formula & space group & observed & method & result \\
\hline
ordered Hf0.5Ti0.5Rh & No. 139 & - & r²SCAN & bulk modulus 193 GPa \\
pseudowollastonite (CaSiO3) & C2/c & CaSiO3 (P-1): formation enthalpy = -1635 kJ/mol, or -3.389 eV/atom (298 K, Kubaschewski's thermochemical tables) & r²SCAN & formation energy -3.26 eV/atom \\
U3Ni3Sb4 & I-43d & - & GGA-PBEsol & bulk modulus 125 GPa \\
Ca3(PO4)2 & No. 166 & - & evGW0 from r2SCAN & least direct gap by evGW0 9.34 eV \\